LiZn, (111) film, about 14 Å thick, with Mg for the outermost Li | DFT (PBEsol) | work function 3.16 eV
Mg3FeS8 (R-3), N_{S} (next to 1 S), 12.5% N doping | PBEsol0 (remark: doubtful: the run may have ended in a false, metastable or unconverged electronic or spin state) | theoretical largest gap near E_F 1.708 eV | theoretical energy of the lowest unoccupied state relative to the highest occupied state 0.000 eV | cell spin magnetic moment 0.407 μ_B | maximum atom-resolved spin moment 0.253 μ_B
In2PAs (P3m1), (11-20) surface, 4.2 Å film | DFT (PBEsol) | electron affinity (EA) 3.62 eV
MgSr2B2S6 (C2/m), N_{S} (3-fold site), 1-in-18 replacement | r2SCAN+D3(BJ)-ATM | cell spin magnetic moment 1 μ_B | maximum atom-resolved spin moment 0.374 μ_B
PbFCl-type CaFBr (P4/nmm), neutral Br vacancy, 24-atom cell, from the pure elements | DFT (PBEsol) | E_form 4.23 eV
ordered Ge0.75Si0.25 (P3m1) | LAK (remark: doubtful: it includes the strain energy of another functional's geometry) | formation energy from the elements 0.06 eV/atom
AgInTe2(100) (P-42_1m), slab thickness = 3.7 Å | DFT (PBEsol) (remark: doubtful: it includes the strain energy of another functional's geometry) | surface energy γ 0.37 J m⁻²
CdSnO3 (C2/m) | PW91 (remark: doubtful: it includes the strain energy of another functional's geometry) | formation energy from the elements -1.40 eV/atom
WMo3S5Se3 (Cm), Re substituting for Mo (site 1 of 3), 1 in 6 | r2SCAN+rVV10 | ΔE_sub 1.86 eV
Ir5Ru3 (Amm2) | optB88-vdW | N(E) within ~0.4 eV of E_F 1.047 states/eV per atom
Al5InN6 (R3), neutral Va_{N} (site 4 of 4), 24-atom supercell, elemental reference states | PET-OMat-S (machine-learned potential) | E_form 4.80 eV
SnSi2N4 (Pm) | PET-MAD-S 1.6 (machine-learned potential) | K_0 154 GPa
ZnLi2Si3(11-20) (P3m1), slab thickness = 4.1 Å | DFT (PBE) | valence band maximum below the vacuum level 3.74 eV
AgCd (P-6m2), (11-20) surface, 9.0 Å film | DFT (PBEsol) | surface energy γ 0.87 J m⁻²
In2PSb (R3m), neutral In vacancy (next to 1 P and 3 Sb), 32-atom cell | r2SCAN+rVV10 (remark: doubtful: the moment doesn't fit the electron count, so bands are partly filled on this k-mesh) | cell spin magnetic moment 0.704 μ_B | maximum atom-resolved spin moment 0.112 μ_B
Ta2NbC3 (I4/mmm), (001) surface, 13.4 Å film | DFT (PBEsol) | surface energy γ 1.69 J m⁻²
WMgSr2O6(100) (I4/m), slab thickness = 8.2 Å | DFT-LDA | surface energy γ 1.61 J m⁻²
3R-MoSe2 (R3m), sheet, 1 layer | HSE06@PBE (remark: doubtful: the step to a band edge, which was taken from another method's bands, may not hold here) | theoretical lowest direct bandgap 1.985 eV [experimental value: bulk MoSe2 (P63/mmc): smallest direct gap = 1.55 eV (single crystal, 300 K, A exciton transition energy, exciton binding not added, piezoreflectance)]
TiGeO4 (Pmn2_1) | HSEsol | theoretical bandgap 3.25 eV
ordered Cs0.5K0.5F (P4/mmm) | DFT (PBEsol) | average electron effective mass 0.47 m_e
ordered GeS0.5Se0.5 (Pmn2_1), Al_{Ge} (next to 3 S), 1-in-16 replacement | MACE-MPA-0 (machine-learned potential) (remark: doubtful: it includes the strain energy of another functional's geometry) | ΔE_sub -0.43 eV
Ge5SiC2 (R3m), B substituting for Si, 1 in 4 | GFN1-xTB (tight binding) | N(E) within ~0.4 eV of E_F 0.095 states/eV per atom
Al4B2O (Cm) | MACE-MPA-0 (machine-learned potential) | atomic volume 14.7 Å³ per atom
ordered W0.5Mo0.5S1.5Te0.5 (P3m1), Sb_{W}, 1-in-4 replacement | DFT-LDA (remark: doubtful) | cell spin magnetic moment 0.212 μ_B | maximum atom-resolved spin moment 0.037 μ_B
SnSi3C2Ge2 (R3m) | PET-OMat-S (machine-learned potential) | elastic constant C44 29.43 GPa | Poisson's ratio (Hill) 0.300 | H_V (empirical estimate) 6.457 GPa
CrSb2(001) (Pnnm), slab thickness = 6.3 Å | r2SCAN meta-GGA (remark: not the ground state) | work function 4.26 eV
ordered Cd0.5Zn0.5Se (P-4m2), neutral H_{i}, 32 atoms per supercell | DFT (PBE) | theoretical largest gap near E_F 1.111 eV | theoretical energy of the lowest unoccupied state relative to the highest occupied state 0.000 eV [experimental value: undoped Cd0.5Zn0.5Se (alloy, F-43m): band gap = 2.1 eV (experimental value quoted from Adachi's 2009 compilation)]
ordered Hf0.5Ti0.5GeSi (F222), neutral C_{i}, 36-atom supercell, elemental reference states | DFT (PBEsol) | E_form 1.58 eV
WC-type TaC(11-20), slab thickness = 9.1 Å | DFT-LDA | N(E) within ~0.2 eV of E_F 0.551 states/eV per atom
YPtBi (F-43m), neutral Y vacancy, 24-atom cell | r2SCAN meta-GGA | mean radial shift ⟨Δr⟩ of the defect's first neighbours (negative if inward) 0.074 Å | largest displacement of a host atom 0.103 Å
GeSi2N4(010) (P2_1/m), slab thickness = 7.4 Å | rSCAN | theoretical lowest direct bandgap 1.291 eV
epsilon-Ti2N | PET-OMAD-S (machine-learned potential) | atomic volume 12.0 Å³ per atom [experimental value: volume = 12.37 Å³/atom (diffraction)]